Calculated properties

According to WC, PdSb2 (Pa-3) has a density of electronic states g(E) within roughly 0.4 eV on either side of the Fermi level of 0.322 states/eV per atom.

At the DFT-PBE level, NiPtGeSi (P2$_{1}$, monoclinic) (-2.25% axial strain along [100] at fixed cross-section) shows a density of electronic states g(E) within roughly 0.2 eV on either side of the Fermi level of 0.430 states/eV per atom, a strain energy of 5.195 meV per atom and an applied uniaxial stress (σ > 0 for tension) of -5.044 GPa.

According to PET-OMat-S (machine-learned potential), Ge4 Ir2 Ni1 Pd1 (Pm) has an average volume per atom of 16 Å³/atom.

When SnK2Br6 (phase not stated) is measured, the formation enthalpy is -1218 kJ/mol (298 K). At the DFT-PBEsol level, tetragonal SnK$_{2}$Br$_{6}$ (remark: doubtful: it includes the strain energy of another functional's geometry) shows a ΔE$_{f}$ of -1.5 eV/atom.

At the PET-OMat-S (machine-learned potential) level, CoPtFe$_{2}$ (Pmm2, orthorhombic) shows an average volume per atom of 13 Å³/atom.

At the DFT-r2SCAN level, ordered Hf$_{0.75}$Zr$_{0.25}$O$_{2}$ (P-42m, tetragonal) (biaxial ε$_{∥}$ = -2.25%, (001) plane) shows an ε$_{zz}$ (z normal to the (001) plane) of 1.147 %.

According to DFT-HSE06, Ge$_{3}$TiO$_{8}$ (P2/m, monoclinic) has a calculated bandgap of 3.1 eV.

At the MACE-MPA-0 (machine-learned potential) level, ScCu4In3O8 (C2/m) (+0.8% biaxial strain in the (001) plane) shows an average volume per atom of 14 Å³/atom.

At the DFT-PBE level, rutile-type ZrO$_{2}$ ((001) plane strained biaxially by +3.6%, remaining dimensions unchanged) shows a wavenumber of the lowest-lying optical phonon at the Brillouin zone centre (negative if imaginary) of 83.81 cm-1.

At the HSE06@PBE level, La3YO6 (P3m1) (-3% uniaxial strain along [1-100]) shows a calculated bandgap of 5.8 eV.

As measured, Al2O3 (R-3c) has a Young's modulus of 380 GPa (FP fiber). As measured, Al2O3 (phase not stated) has a Poisson's ratio of 0.27 (ceramic, 99.5% Al2O3), a longitudinal speed of sound of 10.88 km/s (polycrystal, 194.65 K, ultrasonic) and a transverse speed of sound of 6.4025 km/s (polycrystal, 194.65 K, ultrasonic). As measured, Al2O3 (trigonal, R-3c) has a shear modulus of 163 GPa (polycrystal, 293 K). According to DFT-PBEsol, theta-Al$_{2}$O$_{3}$ has an isotropic shear modulus μ (Hill approximation) of 101.9 GPa, a Young's modulus E in the Hill approximation of 259.8 GPa, a Hill-averaged Poisson ratio of 0.275, a longitudinal sound velocity v$_{l}$ (polycrystalline) of 9.580 km/s and an isotropic aggregate V$_{S}$ of 5.334 km/s.

According to rev-vdW-DF2, ScGe$_{2}$SbTe$_{5}$ (P3m1, trigonal) (biaxial ε$_{∥}$ = -2.4%, (0001) plane) has a calculated lowest direct band-gap energy E$_{dir}$ of 0.419 eV.

Experiment gives SbAs (R-3m) a volume of 25.35 Å³/atom (diffraction). At the r2SCAN+D3(BJ) level, SbAs (R3m) shows an average volume per atom of 26 Å³/atom.

According to vdW-DF-C09, ordered Na$_{0.5}$Li$_{0.5}$NbO$_{3}$ (R3, rhombohedral) has a calculated bandgap of 3.1 eV.

According to r2SCAN+rVV10, CdI2-type NiTe$_{2}$ has a density of electronic states g(E) within roughly 0.2 eV on either side of the Fermi level of 0.511 states/eV per atom and an average Fermi velocity of 5.875 10⁵ m/s.

According to DFT-r2SCAN, PtCo$_{2}$Si$_{6}$ (P-3m1, trigonal) has an average volume per atom of 14 Å³/atom.